Computed values

Calculations on rutile zinc difluoride with PBE yield a volume of 12.2 Å3/atom. In experiments on it, the volume is 11.55 Å³/atom (diffraction). With PBE+D3, we obtain for fluorite cerium(IV) oxide (-0.5% biaxial strain parallel to (001)) a volume of 13.3 Å3/atom. When unstrained CeO2 (Fm-3m) is measured, the volume is 13.18 Å³/atom (298 K, diffraction). Calculations on Ni₄P₄SrZr (C2/m, no. 12) (under 6 GPa) with PBEsol yield a volume of 13.2 Å3/atom. With PET-OMat-S (machine-learned potential), we obtain for MgZnSSe (P3m1) (+3% biaxial strain in the (0001) plane) a volume of 24.3 Å3/atom. Calculations on SnTiZn (P6₃/mmc, no. 194) with PBE yield a volume of 18.2 Å3/atom. With PBEsol, we obtain for Au2ZnSiS4 (I-42m) (at 6 GPa) a volume of 18.8 Å3/atom. With PBE+D3(BJ), we obtain for In6Ga6TeS2Se9 (P31m) (+3.6% biaxial strain in the (0001) plane) a volume of 28.3 Å3/atom. Calculations on GeO₆OsSr₂ (Fm-3m, no. 225) with revPBE yield a volume of 12.4 Å3/atom. Calculations on B1 gadolinium mononitride (-1% biaxial strain parallel to (110)) with PBE yield a volume of 15.3 Å3/atom. Experiment gives unstrained GdN (Fm-3m) a volume of 15.62 Å³/atom (diffraction). With MACE-MPA-0 (machine-learned potential), we obtain for AlInN₂ (Cm, no. 8) (-0.8% biaxial strain parallel to (001)) a volume of 13.0 Å3/atom. Calculations on chalcopyrite silver indium diselenide (I-42d, no. 122) (+2% biaxial strain parallel to (001)) with PET-OMat-S (machine-learned potential) yield a volume of 29.3 Å3/atom. Experimentally, unstrained AgInSe2 (I-42d) has a volume of 27.00 Å³/atom (diffraction). With PBE, we obtain for Al₂O₅Sn (Pnma, no. 62) a volume of 12.1 Å3/atom. Calculations on LuMo₂V (P2/m, no. 10) with PBE yield a volume of 17.5 Å3/atom. Calculations on Hf₂O₆SnSr (P4/mmm, no. 123) with SevenNet-0 (machine-learned potential) yield a volume of 14.2 Å3/atom. Calculations on Zn3InPAs2 (P-6m2) with PBE yield a volume of 21.6 Å3/atom. With PBE, we obtain for B₄CoCrNi₂ (Pm, no. 6) a volume of 8.1 Å3/atom. With PBE, we obtain for Al₂CuIr (P4/mmm, no. 123) (-1% biaxial strain parallel to (100)) a volume of 13.4 Å3/atom. With PBE+D3(BJ), we obtain for ReS₂TaTe₂ (P-6m2, no. 187) a volume of 21.1 Å3/atom. Calculations on AsGa₂In₃Sb₄ (Imm2, no. 44) with PET-OMat-S (machine-learned potential) yield a volume of 32.5 Å3/atom. Calculations on tsumoite (bismuth monotelluride) (+2.4% biaxial strain parallel to (0001)) with PBE+D3(BJ) yield a volume of 34.3 Å3/atom. As measured, unstrained BiTe (P-3m1) has a volume of 33.89 Å³/atom (diffraction). Calculations on high quartz (silicon dioxide) with PBE yield a volume of 14.0 Å3/atom. Measurements on SiO2 (P6222) find a volume of 13.23 Å³/atom (diffraction). Calculations on Al3InP4 (Amm2) (+1.5% uniaxial strain along [100]) with AM05 yield a volume of 22.1 Å3/atom. Calculations on WZ aluminium arsenide with PBE yield a volume of 23.5 Å3/atom. In the lab, AlAs (F-43m) shows a volume of 22.67 Å³/atom (diffraction). With rev-vdW-DF2, we obtain for Se5S (P1) (+2% uniaxial strain along [001]) a volume of 25.2 Å3/atom.